First-principles data

Within HSE06+D3(BJ), N2SeS2O2 (C2/c) is found to have a calculated band gap E$_{g}$ of 2.50 eV. Within r2SCAN meta-GGA, tetragonal Ba$_{5}$CaGa$_{2}$O$_{2}$ (I4/mmm) is found to have a calculated band gap E$_{g}$ of 0.00 eV. Within DFT (PBEsol), wurtzite zinc oxide (P6$_{3}$mc) ([0001], [11$\bar{2}$0] shear strain component = +1.5%) is found to have a calculated band gap E$_{g}$ of 0.68 eV. In the lab, unstrained ZnO (P63mc) shows a band gap of 3.4 eV (0 K). Na2InAlSe4 (I-4) was studied in MN12-SX, where its calculated band gap E$_{g}$ equals 2.74 eV. Within LDA (VWN), monoclinic Bi$_{2}$S$_{2}$Se (C2/m) is found to have a calculated band gap E$_{g}$ of 0.66 eV. cesium bismuth bromide perovskite ((0001) biaxial strain, ε = +3%) was studied in evGW0@r2SCAN, where its calculated band gap E$_{g}$ equals 4.37 eV. Experiment gives Cs3Bi2Br9 (P-3m1) a band gap of 2.54 eV (undoped). TiRhSb (F-43m) (on the lattice of TiRhBi) was studied in DD-RSH-CAM, where its calculated band gap E$_{g}$ equals 1.12 eV. SrHfNiAs$_{2}$ (I$\bar{4}$m2) was studied in DFT-LDA, where its calculated band gap E$_{g}$ equals 0.00 eV. Within revM11, trigonal AlIn$_{2}$N$_{3}$ (P3m1) (-0.5% strain applied along the [0001] axis) is found to have a calculated band gap E$_{g}$ of 6.82 eV. Sc2Hf2O7 (C2/m) was studied in SCAN, where its calculated band gap E$_{g}$ equals 4.96 eV. Within vdW-DF2, orthorhombic FeTi$_{3}$ (Immm) is found to have a calculated band gap E$_{g}$ of 0.00 eV. trigonal HfSe$_{2}$Te$_{2}$Zr (P$\bar{3}$m1) ((0001) biaxial strain, ε = -1%) was studied in rVV10, where its calculated band gap E$_{g}$ equals 0.00 eV. hexagonal LiNSn (P6$_{3}$mc) was studied in HSE06 hybrid DFT, where its calculated band gap E$_{g}$ equals 1.41 eV. rhombohedral Mg$_{3}$Se$_{2}$Te$_{3}$Zn$_{2}$ (R3m) ((10$\bar{1}$0) biaxial strain, ε = +3%) was studied in DFT (PBEsol), where its calculated band gap E$_{g}$ equals 0.62 eV. Within rSCAN, In4AsPSb2 (I-4) is found to have a calculated band gap E$_{g}$ of 0.17 eV. Within HSE06+D3(BJ), LiS8 (P-1) (at 6 GPa) is found to have a calculated band gap E$_{g}$ of 0.00 eV. Within mBEEF, hexagonal SiTaTi (P$\bar{6}$2m) is found to have a calculated band gap E$_{g}$ of 0.00 eV. ZnHgSe2 (Cm) (+2% uniaxial strain along [001]) was studied in HSE06 hybrid DFT, where its calculated band gap E$_{g}$ equals 0.86 eV. triclinic Al$_{2}$CdSeTe$_{3}$ (P1) was studied in DD-RSH-CAM, where its calculated band gap E$_{g}$ equals 2.75 eV. SrInClBr2 (P21/m) (+1.2% biaxial strain in the (001) plane) was studied in DFT (PBEsol), where its calculated band gap E$_{g}$ equals 2.73 eV. Within HSE06 hybrid DFT, tetragonal CGe$_{4}$Sn (I$\bar{4}$m2) ((001) biaxial strain, ε = +1.5%) is found to have a calculated band gap E$_{g}$ of 0.00 eV. Within TPSS, chalcopyrite magnesium silicon nitride (I$\bar{4}$2d) is found to have a calculated band gap E$_{g}$ of 3.48 eV. Experiment gives MgSiN2 (Pna21) a band gap of 5.6 eV (X-ray emission and absorption). Mg2CdZn3O6 (P3m1) was studied in DFT (PBEsol), where its calculated band gap E$_{g}$ equals 1.32 eV. orthorhombic HgS$_{4}$Zn$_{3}$ (Amm2) was studied in HSE06 hybrid DFT, where its calculated band gap E$_{g}$ equals 2.14 eV. orthorhombic PSc$_{2}$Sn (Cmcm) was studied in HISS, where its calculated band gap E$_{g}$ equals 0.00 eV. Within r2SCAN0, scheelite-type calcium molybdate (I4$_{1}$/a) (ε = +3% along [110], all other strain components zero) is found to have a calculated band gap E$_{g}$ of 6.10 eV. Experiment gives unstrained CaMoO4 (tetragonal scheelite, I41/a) a band gap of 3.79 eV (powder, UV-vis diffuse reflectance). hexagonal Al$_{3}$Mo$_{4}$ (P6/mmm) was studied in HSEsol, where its calculated band gap E$_{g}$ equals 0.00 eV. Within r2SCAN meta-GGA, CdS (R3m) is found to have a calculated band gap E$_{g}$ of 1.57 eV. In experiments on CdS (greenockite, P63mc), the band gap is 2.4 eV. CdTa2O6 (C2/m) was studied in DFT (PBEsol), where its calculated band gap E$_{g}$ equals 3.73 eV. Within HSE03, monoclinic Br$_{2}$Cl$_{2}$KNa$_{2}$Tl (P2/m) is found to have a calculated band gap E$_{g}$ of 4.34 eV. Within optB88-vdW, monoclinic Al$_{6}$MoTi$_{4}$W (C2/m) (-0.8% strain applied along the [010] axis) is found to have a calculated band gap E$_{g}$ of 0.00 eV. Within HSE06 hybrid DFT, monoclinic LuO$_{2}$Sn (C2/m) is found to have a calculated band gap E$_{g}$ of 0.00 eV.